DFT results

Compound, Space group, Case, Functional, Remark, Result, experiment
GeO3Zr, "P4mm, No. 99", -, r²SCAN, -, computed band gap 1.68 eV, -
LaCu2, P6/mmm, -, PET-OMat-S (machine-learned potential), -, volume 20.7 Å³/atom, volume 20.81 Å³/atom (diffraction)
orthorhombic BaO3Ti, -, -, LDA, -, computed smallest direct gap 2.350 eV, "BaO3Ti (P4mm): smallest direct gap 3.05 eV (298 K, optical absorption)"
GaGe, "I-4m2, No. 119", -, PET-OMAD-S (machine-learned potential), -, energy of formation 0.09 eV/atom, -
Ta2Nb3As5, R-3m, -, PET-OMAD-S (machine-learned potential), -, lowest optical phonon at the zone centre (negative if imaginary) -42.43 cm⁻¹, -
C5Si3Ti2, "R3m, No. 160", under biaxial strain of +2.4% in the (0001) plane, r²SCAN, doubtful, mean electron mass 0.78 m_e, -
ordered Hf0.4Zr0.6O2, "C2/m, No. 12", -, r²SCAN, -, energy of formation -3.79 eV/atom, -
Ni4PdZr, "F-43m, No. 216", -, SevenNet-l3i5 (machine-learned potential), without LO-TO splitting, top optical phonon 351 cm-1, -
1T-SnSe2, P-3m1, +2.4% biaxial strain in the (0001) plane, PET-OMAD-S+D3(BJ) (machine-learned potential), doubtful: it relaxed to a cell whose proportions differ from the given one's by over 8%; without LO-TO splitting, top optical phonon 216 cm-1, -
ordered Hf0.25Zr0.75O2, "P-4m2, No. 115", under biaxial strain of -1.6% in the (001) plane, PBEsol+SOC, doubtful, hole mass (harmonic mean over directions) 1.169 m_e, -
Rb2K4Ni2O5, P42/mnm, -, r²SCAN, -, largest spin moment on one atom 1.370 μB, -
bcc Li, -, -, GGA-PBE, -, volume 20.2 Å³/atom, "volume 21.05 Å³/atom (20 K, diffraction)"
AuBiNb2O6, "Pmm2, No. 25", under biaxial strain of -1.5% in the (100) plane, PET-MAD-S 1.6 (machine-learned potential), -, volume 13.2 Å³/atom, -
HfSSe, -, atomically thin sheet, HSE06@PBE, -, ionization energy 6.29 eV, -
Ge4SSe2Te, "Pm, No. 6", under biaxial strain of +0.75% in the (001) plane, rVV10, -, volume 26.1 Å³/atom, -
Si5C3Ge2, P3m1, -, optB88-vdW, -, energy of formation 0.14 eV/atom, -
BLaPt3, "Pm-3m, No. 221", pressurized to 4 GPa, r²SCAN, -, density of states within about 0.2 eV of the Fermi level 0.680 states/eV per atom; elastic constant C11 242.5 GPa; elastic constant C12 158.8 GPa; elastic constant C44 -51.14 GPa, -
GaInO3, "C2/m, No. 12", -, LDA, -, computed smallest direct gap 1.372 eV, "band gap 3.3 eV (β-Ga2O3 type, approximate)"
cubic perovskite NbO3Sr, "Pm-3m, No. 221", -, GGA-PBEsol, -, volume 13.0 Å³/atom, NbO3Sr (Pnma): volume 13.07 Å³/atom (diffraction)
CaCu2Ge2, "I4/mmm, No. 139", same cell size and shape as CaCu2Si2, GGA-PBE, -, density of states within about 0.2 eV of the Fermi level 0.293 states/eV per atom, -
Al2Mg3N4, "C2/c, No. 15", -, HSE06@PBE, -, computed smallest direct gap 4.048 eV, -
HfZrO4, P21/c, -, WC, doubtful: it includes the strain energy of another functional's geometry, energy relative to the Pc structure 49.72 meV/atom, -
GaAl6NAs6, Cm, -, r²SCAN, -, mean distance from the N site to its 4 nearest neighbours 2.038 Å, -
MgN2Si, "P3m1, No. 156", -, GGA-PBE, -, density 3.008 g/cm³; mean distance to the nearest neighbour 1.793 Å; lattice constant a 3.108 Å; lattice constant c 5.304 Å; mean distance from the Mg site to its 4 nearest neighbours 2.019 Å, "MgN2Si (Pna21): density 3.12 g/cm³ (X-ray density, X-ray powder diffraction)"